First-principles data

At the GW (G₀W₀@r²SCAN) level, tetragonal I4Li2Mg (space group I-4) (start: r²SCAN) shows a calculated band gap Eg of 6.30 eV.

At the r²SCAN+rVV10 level, tetragonal Cl2HgTl (space group I4/mmm) shows a volume of 28.1 Å³/atom.

According to r²SCAN0, tetragonal BF4Na (space group I41/a) has a volume of 10.5 Å³/atom. When BF4Na (Cmcm) is measured, the volume is 12.11 Å³/atom (diffraction).

At the r2SCAN meta-GGA level, tetragonal CsFSe2V2 (space group P4/mmm) shows a largest atomic magnetic moment of 2.08 Bohr magnetons, a Js of 0.00 T and an energy change from FM to the most stable non-FM ordering of -325 meV per magnetic atom.

At the r2SCAN meta-GGA level, hexagonal Al3Pt2RuTh3 (space group P-62c) shows a ρ of 11.18 g/cm^3, a ΔE vs. competing phases of -5 meV atom⁻¹, an atomization energy per atom of 6.14 eV/atom and a Fermi-level density of states of 0.54 per eV per atom.

According to r²SCAN+rVV10, tetragonal AgCu2Se4V (space group P-42m) has a total magnetic moment per atom of 0.00 μB per atom.

According to r2SCAN meta-GGA, rhombohedral Cu2Fe3O8Pd (space group R-3m) has a volume of 10.7 Å³/atom.

At the r2SCAN meta-GGA level, orthorhombic MgNiZn (space group Imma) shows a ρ of 5.81 g/cm^3, a ΔE vs. competing phases of -74 meV atom⁻¹, an atomization energy per atom of 2.87 eV/atom and a Fermi-level density of states of 0.42 per eV per atom.